DFT results

According to WC, MnPbTeO6 [P312] (remark: not the ground state) has a maximum spin magnetic moment on a single atom of 2.614 μ_B.
At the optB88-vdW level, PtCoLa2O6 [P21/c, monoclinic] shows a maximum spin magnetic moment on a single atom of 2.373 μ_B. Experiment gives PtCoLa2O6 (P21/c) an ordered moment of 2.8 μB (monoclinic double perovskite, for Co, 12 K, neutron powder diffraction).